Q: What does r²SCAN give for L12 Al3Sc (at p = 12 GPa)?
A: The density of states N(E) averaged over approximately EF ± 0.2 eV is 0.263 states/eV per atom and the ⟨vF⟩ is 8.640 10⁵ m/s.

Q: What does GGA-PBEsol give for CuSnAl [Fmmm]?
A: The density of states N(E) averaged over approximately EF ± 0.2 eV is 0.378 states/eV per atom.

Q: What does LAK give for tetragonal SnRuSr2O6 [P4/mmm] (at p = 5 GPa)?
A: The density of states N(E) averaged over approximately EF ± 0.2 eV is 0.132 states/eV per atom, the spin polarization near the Fermi level is -99.19 % and the maximum local spin moment is 1.425 Bohr magnetons.

Task: estimate the GGA-PBE result for rock-salt GaP.
Answer: density of states N(E) averaged over approximately EF ± 0.2 eV 0.561 states/eV per atom, ⟨vF⟩ 8.125 10⁵ m/s and energy difference ΔE with respect to the zincblende phase 402.8 meV per atom

Task: estimate the r²SCAN result for tetragonal GaTa [P4/mmm].
Answer: density of states N(E) averaged over approximately EF ± 0.2 eV 0.389 states/eV per atom and ⟨vF⟩ 6.774 10⁵ m/s

Task: estimate the DFT-LDA result for orthorhombic TiSi [Cmmm] (+0.8% [001] uniaxial strain).
Answer: density of states N(E) averaged over approximately EF ± 0.2 eV 0.541 states/eV per atom, total energy per atom referenced to zero strain 0.482 meV per atom and uniaxial stress (tension positive) 1.453 GPa

Q: What does r²SCAN give for monoclinic TaNb2TiC4 [P2/m] (-0.8% (010) biaxial strain)?
A: The density of states N(E) averaged over approximately EF ± 0.2 eV is 0.334 states/eV per atom, the total energy per atom referenced to zero strain is 2.981 meV per atom and the mean biaxial stress (tension positive) is -5.403 GPa.

Q: What does DFT-LDA give for A15 AlV3?
A: The density of states N(E) averaged over approximately EF ± 0.2 eV is 1.927 states/eV per atom and the maximum local spin moment is 0.000 Bohr magnetons.

Task: estimate the GGA-PBE result for cubic SnCoMn2 [F-43m].
Answer: density of states N(E) averaged over approximately EF ± 0.2 eV 1.335 states/eV per atom, ⟨vF⟩ 2.091 10⁵ m/s, spin polarization near the Fermi level -57.89 % and maximum local spin moment 3.139 Bohr magnetons

Q: What does DFT-LDA give for trigonal AlGa2N2Sb [P3m1] (remark: doubtful)?
A: The density of states N(E) averaged over approximately EF ± 0.2 eV is 0.241 states/eV per atom.

Q: What does rev-vdW-DF2 give for hexagonal Rh9Mo [P-6m2]?
A: The density of states N(E) averaged over approximately EF ± 0.2 eV is 1.453 states/eV per atom.

Task: estimate the GGA-PBE result for orthorhombic NiPtCo2Fe4 [Amm2] (-3.6% [100] uniaxial strain).
Answer: density of states N(E) averaged over approximately EF ± 0.2 eV 0.756 states/eV per atom, spin polarization near the Fermi level -59.46 % and maximum local spin moment 2.719 Bohr magnetons

As measured, Co (phase not stated) has an ordered moment of 1.71 μB (for Co, net of 3d and 4s parts, neutron diffraction).
Q: What does DFT-LDA give for dhcp Co [P63/mmc]?
A: The density of states N(E) averaged over approximately EF ± 0.2 eV is 1.012 states/eV per atom, the ⟨vF⟩ is 2.892 10⁵ m/s, the spin polarization near the Fermi level is -50.65 %, the maximum local spin moment is 1.533 Bohr magnetons and the total energy with respect to the I4/mmm structure is -127.7 meV per atom.

Q: What does GGA-PBEsol give for TiWCr2C2 [P4mm] (+1.5% uniaxial strain along [110])?
A: The density of states N(E) averaged over approximately EF ± 0.2 eV is 0.603 states/eV per atom, the total energy per atom referenced to zero strain is 4.010 meV per atom and the uniaxial stress (tension positive) is 8.174 GPa.

Task: estimate the TPSS result for ScTaCO [P-6m2].
Answer: density of states N(E) averaged over approximately EF ± 0.2 eV 0.151 states/eV per atom

Task: estimate the revTPSS result for monoclinic CuNi4Co3 [P2/m].
Answer: density of states N(E) averaged over approximately EF ± 0.2 eV 1.176 states/eV per atom, spin polarization near the Fermi level -72.76 % and maximum local spin moment 1.773 Bohr magnetons

Q: What does GGA-PBEsol give for monoclinic ReWS4 [Cm] (+1.5% (100) biaxial strain)?
A: The density of states N(E) averaged over approximately EF ± 0.2 eV is 0.497 states/eV per atom.

Task: estimate the GGA-PBEsol result for trigonal Ge3SSe5 [P3m1].
Answer: density of states N(E) averaged over approximately EF ± 0.2 eV 0.252 states/eV per atom

Task: estimate the GGA-PBEsol result for FePdNi2 [Pmm2] (+1.5% shear strain between [010] and [100]).
Answer: density of states N(E) averaged over approximately EF ± 0.2 eV 0.792 states/eV per atom, spin polarization near the Fermi level -62.59 %, maximum local spin moment 3.041 Bohr magnetons, total energy per atom referenced to zero strain 1.079 meV per atom and shear stress 1.953 GPa

Q: What does SCAN give for rhombohedral CuNiRu2 [R3m] (using the Co2NiCu cell parameters)?
A: The density of states N(E) averaged over approximately EF ± 0.2 eV is 0.878 states/eV per atom and the ⟨vF⟩ is 3.894 10⁵ m/s.

Q: What does GGA-PBE give for SrSnNbTiO6 [F-43m] (at 7.5 GPa)?
A: The density of states N(E) averaged over approximately EF ± 0.2 eV is 0.251 states/eV per atom.

In experiments on VN (Fm-3m), the shear modulus is 142 GPa (NaCl type) and the Young's modulus is 357 GPa (NaCl type). In experiments on VN (Fm-3m), the C44 is 133 GPa (film, line-focus acoustic microscopy) and the Poisson's ratio is 0.256 (film, VRH average of measured elastic constants). In experiments on VN (cubic, Fm-3m), the C12 is 121 GPa (epitaxial single-crystal film on MgO(001), 1.2 um thick, SAW velocity directional variation).
Q: What does GGA-PBEsol give for rock-salt VN?
A: The density of states N(E) averaged over approximately EF ± 0.2 eV is 0.824 states/eV per atom, the Hill-averaged shear modulus GH is 172.8 GPa, the aggregate Young's modulus Y (VRH) is 444.1 GPa, the single-crystal elastic constant C12 is 170.5 GPa, the single-crystal elastic constant C44 is 130.2 GPa and the Voigt-Reuss-Hill Poisson ratio ν_VRH is 0.285.

Task: estimate the revTPSS result for trigonal SnGe2Si5 [P3m1] (-0.8% (0001) biaxial strain).
Answer: density of states N(E) averaged over approximately EF ± 0.2 eV 0.139 states/eV per atom, total energy per atom referenced to zero strain 3.797 meV per atom and mean biaxial stress (tension positive) -1.460 GPa

Q: What does r2SCAN+D4 give for Li3Au [Fm-3m]?
A: The density of states N(E) averaged over approximately EF ± 0.2 eV is 0.307 states/eV per atom and the ⟨vF⟩ is 7.682 10⁵ m/s.